Computed values

Experiment gives Cs2HgSe2 (Pbam) an optical gap of 3.0 eV (at an unstated temperature, by diffuse reflectance, on a powder). Within evGW0, cesium mercury selenide (Cs2HgSe2) (space group Pbam) (on the r2SCAN+rVV10 structure) is found to have a calculated Eg^dir of 4.02 eV.
Experiment gives AlH3 (R-3c) an optical gap of 3.72 eV (powder, UV-vis diffuse reflectance absorption edge). Within HSE06, α-alane (aluminum hydride) is found to have a calculated Eg^dir of 3.62 eV.
As measured, K2EuGeSe5 (P21/c) has a band gap of 1.84 eV (monoclinic). Within HSEsol, K2EuGeSe5 (space group P21/c) is found to have a calculated Eg^dir of 1.75 eV.
Measurements on Sb2S3 (Pnma) find a smallest direct gap of 1.72 eV (single crystal, optical absorption). Within r²SCAN, stibnite antimony trisulfide (space group Pnma) is found to have a calculated Eg^dir of 1.64 eV.
witherite (BaCO3) (space group Pnma) was studied in HSE06, where its calculated Eg^dir equals 6.28 eV.
Measurements on GaV4Se8 (F-43m) find a band gap of 0.17 eV (cubic lacunar spinel, single crystal, 300 K, infrared reflectivity). Within r2SCAN0, lacunar spinel GaV4Se8 (space group F-43m) is found to have a calculated Eg^dir of 1.80 eV.
As measured, CaB6 (Pm-3m) has a band gap of 1.0 eV. CaB6 (calcium hexaboride) (space group Pm-3m) was studied in r2SCAN0, where its calculated Eg^dir equals 1.09 eV.
PdSe (palladium(II) selenide) (space group P42/mbc) (on the r2SCAN structure) was studied in PBE0, where its calculated Eg^dir equals 1.54 eV.
Experiment gives CaS (Fm-3m) a smallest direct gap of 5.34 eV (NaCl type, single crystal, 2 K, direct gap at X point). Within MS2, rocksalt calcium sulfide is found to have a calculated Eg^dir of 3.67 eV.
Experimentally, Cs3Bi2I6Cl3 (P-3m1) has an optical gap of 2.07 eV. Within CAM-B3LYP, Cs3Bi2I6Cl3 (space group P-3m1) (on the r2SCAN+rVV10 structure) is found to have a calculated Eg^dir of 5.11 eV.
Within r2SCAN0, Hg7InS6Cl5 (space group P-1) is found to have a calculated Eg^dir of 3.48 eV.
Measurements on AgBiP2Se6 (R-3) find a smallest direct gap of 1.67 eV (at 20 K, by thermoreflectance, on a thin flake). AgBiP2Se6 (space group R-3) (on the r2SCAN+rVV10 structure) was studied in HISS, where its calculated Eg^dir equals 2.35 eV.
Experimentally, YPO4 (I41/amd) has an optical gap of 8.55 eV (powder, 7 K, exciton peak in VUV luminescence excitation spectrum). tetragonal yttrium phosphate (on the r2SCAN structure) was studied in G₀W₀@PBE, where its calculated Eg^dir equals 8.96 eV.
Experiment gives Sm2Ti2O5S2 (I4/mmm) a band gap of 2.0 eV (approximate value). Within CAM-B3LYP, Sm2Ti2O5S2 (space group I4/mmm) (on the r2SCAN structure) (remark: 4f levels left out) is found to have a calculated Eg^dir of 4.73 eV.
Measurements on CdS (P63mc) find a band gap of 2.42 eV. Within HSE06+D3, wurtzite CdS (space group P63mc) is found to have a calculated Eg^dir of 2.28 eV.
As measured, PbSe (Fm-3m) has a smallest direct gap of 0.29 eV (rocksalt, 300 K, direct). B1 lead selenide was studied in BEEF-vdW, where its calculated Eg^dir equals 0.61 eV.
Measurements on TbMnO3 (Pnma) find a smallest direct gap of 1.7 eV (single crystal, 295 K, ellipsometry). Within revPBE+D3, TbMnO3 (space group Pnma) (remark: 4f levels left out) is found to have a calculated Eg^dir of 0.74 eV.
orthorhombic silicon diselenide (on the r2SCAN+rVV10 structure) was studied in an optimally tuned hybrid with spin-orbit coupling, where its calculated Eg^dir equals 3.67 eV.
As measured, CaTa4O11 (P6322) has a band gap of 4.4 eV (powder). calcium tantalum oxide (CaTa4O11) (space group P6322) (on the r2SCAN structure) was studied in G₀W₀@r2SCAN, plus r2SCAN's shift by spin-orbit coupling, where its calculated Eg^dir equals 5.45 eV.
Within LAK, sulvanite (Cu3VS4) (on the r2SCAN structure) is found to have a calculated Eg^dir of 1.61 eV.
In experiments on CaCl2 (Pnnm), the band gap is 10.5 eV (single crystal, XPS and quantum yield). Within PBE, orthorhombic calcium chloride (space group Pnnm) is found to have a calculated Eg^dir of 5.34 eV.
WOF4 (tungsten oxytetrafluoride) (space group P-1) was studied in r2SCAN0, where its calculated Eg^dir equals 7.60 eV.
As measured, ZrO2 (tetragonal, P42/nmc) has a smallest direct gap of 5.87 eV (film, nanostructure, 5 nm layers in Al2O3 nanolaminate, Al2O3 absorption subtracted, optical transmission and reflection). Within PBE0, ZrO2 (space group P42/nmc) is found to have a calculated Eg^dir of 6.59 eV.
When InPS4 (I-4) is measured, the band gap is 3.44 eV. InPS4 (space group I-4) (on the r2SCAN structure) was studied in evGW0, where its calculated Eg^dir equals 4.32 eV.